Computed values

- tetragonal Mn-V compound MnV2 (#141): SevenNet-0 (machine-learned potential) volume 13 Å³/atom
- cubic Mg-Au-In compound Mg2AuIn (#225): r2SCAN density 7.635 g/cm³, mean distance to the nearest neighbour 2.942 Å, lattice constant a 6.793 Å, mean distance from the In site to its 8 nearest neighbours 2.942 Å
- tetragonal TiNbCoSi2 (titanium niobium cobalt silicide) (#119), P = 7.5 GPa: PBEsol+DMFT largest lasting moment of a d shell in the paramagnet 0.615 μB, largest instantaneous moment of a d shell 1.731 μB, mass enhancement of the quasiparticles 1.548
- BeHg2ZnTe4 (R3m), -1.2% biaxial strain in the (10-10) plane: r2SCAN lattice constant a 4.419 Å, lattice constant c 43.15 Å, density 6.813 g/cm³, mean distance to the nearest neighbour 2.623 Å, shortest distance from Te to its first shell of neighbours 2.423 Å, longest distance from Te to its first shell of neighbours 2.788 Å
- In3AlSb2As2 (R3m), +2.4% biaxial strain in the (0001) plane: LDA density of states within about 0.2 eV of the Fermi level 0.043 states/eV per atom
- AgZnVS2O2 (C2): PBEsol (remark: doubtful) bulk modulus 16 GPa
- hexagonal Na-Ga-Sn compound NaGaSn (#194): SevenNet-l3i5 (machine-learned potential) (remark: doubtful: it relaxed to a cell whose proportions differ from the given one's by over 8%) volume 28 Å³/atom
- orthorhombic MgHg2S3 (magnesium mercury sulfide) (#71): PBEsol (remark: doubtful) formation energy -0.5 eV/atom
- PbHfO3 (R3m), -2.25% biaxial strain in the (0001) plane: LDA energy relative to the unstrained cell 13.44 meV/atom, mean in-plane stress, positive in tension -7.105 GPa
- hexagonal SrLiSb (strontium lithium antimonide) (#187): HISS+SOC volume 29 Å³/atom [expt.: SrLiSb (Pnma): volume 27.29 Å³/atom (diffraction)]
- Li12Bi3Sb (Pm-3m): PBEsol formation energy -0.6 eV/atom
- Au6InSn (Fm-3m): PBEsol volume 18 Å³/atom